Li6YLuAs4 in C2/m, +3% (100) biaxial strain, out-of-plane dimension fixed
functional: HSE
calculated electronic band gap: 0.70 eV

Li3Tl2Br5 in C2/m, +1% (001) biaxial strain, out-of-plane dimension fixed
functional: DD-r2SCANH+SOC
calculated electronic band gap: 4.78 eV

SrMgInZn in R3m
functional: AM05
calculated electronic band gap: 0.00 eV

Al4PAs3 in P3m1, keeping the Ga4PAs3 lattice
functional: mBJ
calculated electronic band gap: 2.34 eV

Sn3TeSe5 in R3, +1.5% biaxial strain parallel to (0001)
functional: LDA
calculated electronic band gap: 0.00 eV

Ca2H3Cl in P-3m1
functional: HSE
calculated electronic band gap: 2.56 eV

Pb4SSeTe2 in R3m, 3 GPa
functional: sX-LDA
calculated electronic band gap: 0.54 eV

TeSe3O in P1, +2% biaxial strain parallel to (010)
functional: r2SCAN+D3(BJ)-ATM
calculated electronic band gap: 1.36 eV

MgLu2Zn in Fm-3m
functional: optB86b-vdW
calculated electronic band gap: 0.00 eV

Cu2YBiO6 in R3
functional: HSE
remark: doubtful
calculated electronic band gap: 1.19 eV

skippenite (Bi2Se2Te) in R-3m
functional: BLYP+D3(BJ)
calculated electronic band gap: 0.52 eV
experiment: Bi2Se2Te (alloy, R-3m): band gap 0.25 eV (ARPES at 10-80 K)

ZnBiI in Cmcm
functional: HSE06+D3(BJ)
calculated electronic band gap: 0.52 eV